Calculated properties

Ti2V3Si4 (P2_1/c, no. 14) | DFT-HSE06 (remark: doubtful: it includes the strain energy of another functional's geometry) | formation energy: -0.81 eV atom⁻¹
SnPtS2Te2 (Imm2, no. 44) | DFT-r2SCAN | formation energy: -0.33 eV atom⁻¹
CdPbO3 (R-3, no. 148) | mBEEF (remark: doubtful: it includes the strain energy of another functional's geometry) | formation energy: -1.11 eV atom⁻¹
Sn5SiGe4 (Cm) | DFT-r2SCAN | formation energy: 0.08 eV atom⁻¹
HfTa5W6 (Immm, no. 71) | DFT-r2SCAN | formation energy: -0.04 eV atom⁻¹
MnCo2Sn (P4/mmm) | DFT-HSE06 (remark: doubtful: it includes the strain energy of another functional's geometry) | formation energy: -0.06 eV atom⁻¹; vs experiment: MnCo2Sn (Fm-3m): formation enthalpy -62.41 kJ/mol, or -0.1617 eV/atom (powder, 298 K, high-temperature direct synthesis calorimetry)
YHfCu4 (P4/mmm, no. 123) | WC (remark: doubtful: it includes the strain energy of another functional's geometry) | formation energy: -0.16 eV atom⁻¹
Y4PtCu3 (Pmm2, no. 25) | r2SCAN+rVV10 | formation energy: -0.54 eV atom⁻¹
Ni3Au2In2 (R-3m, no. 166) | DFT (LDA) (remark: doubtful: it includes the strain energy of another functional's geometry) | formation energy: -0.08 eV atom⁻¹
tetragonal Heusler Rh2CoSb | SCAN+rVV10 (remark: doubtful: it includes the strain energy of another functional's geometry) | formation energy: -0.28 eV atom⁻¹
CdZnGe2As4 (I-4, no. 82) | DFT (LDA) | formation energy: -0.05 eV atom⁻¹
SnGeS2 (P21/c) | r2SCAN+rVV10 | formation energy: -0.44 eV atom⁻¹
MgCdZn3Te5 (Imm2, no. 44) | DFT-r2SCAN | formation energy: -0.65 eV atom⁻¹
stannite Cu2HgGeTe4 (I-42m, no. 121) | DFT-PBEsol | formation energy: -0.10 eV atom⁻¹
Ge5Se6 (C2/m, no. 12) | DFT (LDA) (remark: doubtful: it includes the strain energy of another functional's geometry) | formation energy: -0.22 eV atom⁻¹
Sn8Ge4PbSi3 (Pm, no. 6) | DFT-PBEsol | formation energy: 0.13 eV atom⁻¹